monoclinic CoTiAs2O6 (space group P2_1/c)
functional: r2SCAN+U
heat of formation: -1.8 eV/atom

triclinic MoSBr (space group P-1)
functional: HSE06
calculated E_g (direct): 1.37 eV

cubic ScNiPt6 (space group Fm-3m)
functional: r2SCAN
bulk modulus: 230 GPa

tetragonal Pt6TlGe (space group I-42m)
functional: r2SCAN
bulk modulus: 203 GPa

trigonal ZrTc2O6 (space group P-31m)
functional: r2SCAN
magnetic moment per atom: 0.0 Bohr magnetons per atom

rhombohedral K3Mg2PCl4 (space group R-3m)
functional: the Wannier-Mott model (on r2SCAN's masses and permittivity)
calculated binding energy of the exciton associated with the optical gap: 0.27 eV

Mn2FeTaO6 (space group R3)
functional: a switching path (energies and Berry phases in r2SCAN)
ideal switching field: 15.3 MV/cm

B6O (space group R-3m)
functional: AFQMC on the volume (with the RPA's size correction and r2SCAN's curve)
volume from auxiliary-field quantum Monte Carlo: 7.30 Å³/atom
B_0 (AFQMC): 233 GPa
experiment: volume = 7.34 Å³/atom (diffraction), bulk modulus = 181 GPa